Crystal & Symmetry & Case & Method & Volume [Å³/atom] & expt. \\
\hline
intermetallic Fe$_5$PtPd$_3$Ni & P4mm & biaxially strained by -1% in the (100) plane & PBEsol & 12.6 & - \\
CuIn$_3$Sb$_2$Se$_2$ & P$\bar{4}$m2 & - & PET-OMAD-S (machine-learned potential) & 29.0 & - \\
CaNiO (calcium nickel oxide) & P4$_2$/mmc & - & r²SCAN & 14.4 & - \\
MgPbSnTe$_3$ (magnesium lead tin telluride) & P3m1 & uniaxially strained by -1.5% along [0001] & PET-OMat-S (machine-learned potential) & 31.6 & - \\
MgAl$_2$GeO$_6$ & P$\bar{3}$m1 & - & LDA & 10.2 & - \\
HgZnSi$_2$O$_6$ & P3m1 & - & PBEsol & 10.5 & - \\
Y$_3$IrAl$_3$SnGe & P$\bar{6}$ & - & HSE06 & 20.6 & - \\
intermetallic Ta$_2$W$_3$Mo$_2$ & R$\bar{3}$m & biaxially strained by +2% in the (0001) plane & PET-MAD-S 1.6 (machine-learned potential) & 16.8 & - \\
rock-salt cesium hydride & Fm$\bar{3}$m & - & PBEsol+D3(BJ) & 28.5 & volume = 32.40 Å³/atom (diffraction) \\
C$_{10}$H$_{14}$FeN$_4$O$_{12}$ & P$\bar{1}$ & at 4 gigapascals & rVV10 & 7.9 & C10H14FeN4O12 (P-1) at ambient pressure: volume = 9.23 Å³/atom (292 K, diffraction) \\
RbNa$_5$As$_2$ (rubidium sodium arsenide) & Immm & biaxially strained by +0.5% in the (010) plane & r²SCAN & 32.1 & - \\
Ti$_3$WCo$_2$Ge$_3$ (titanium tungsten cobalt germanide) & Amm2 & - & r²SCAN & 14.2 & - \\
WTa5Al2 & P-4m2 & - & HSE06 & 17.0 & - \\
Si$_3$GeC$_6$ & Cm & uniaxially strained by +1.2% along [100] & r²SCAN & 10.0 & - \\
Ta5Ga3 & I4/mcm & -0.8% biaxial strain in the (110) plane & PBEsol & 16.3 & - \\
MgPb$_2$ZnTe$_4$ (magnesium lead zinc telluride) & R3m & - & MACE-MPA-0 (machine-learned potential) & 39.2 & - \\